Simulation summary

PBE+U gives EuSm2S4 in I-42d a volume of 23 Å3/atom.

SevenNet-0 (machine-learned potential) gives ordered Mg0.4Zn0.6O in R3m, rhombohedral (P = 6 GPa) a volume of 12 Å3/atom.

PBE predicts that SnSiGe2 in R3m (+1.6% uniaxial strain along [0001]) has a volume of 26 Å3/atom.

PBE gives Al2BiLa3O9 in P4/mmm, tetragonal a volume of 13 Å3/atom.

PET-OMat-S (machine-learned potential) gives cubic spinel cupric chromite (+0.75% isotropic strain within the (111) plane) a volume of 11 Å3/atom. In experiments on unstrained CuCr2O4 (I41/amd), the volume is 10.10 Å³/atom (293 K, diffraction).

PBEsol predicts that potassium trifluoroferrate(II) (KFeF3) in I4/mcm, tetragonal has a volume of 14 Å3/atom. Measurements on KFeF3 (Pm-3m) find a volume of 13.98 Å³/atom (diffraction).

rev-vdW-DF2 predicts that Pb2OTe in P-4m2, tetragonal has a volume of 26 Å3/atom.

PBE predicts that Al6Co2Pt in P4/mmm, tetragonal has a volume of 16 Å3/atom.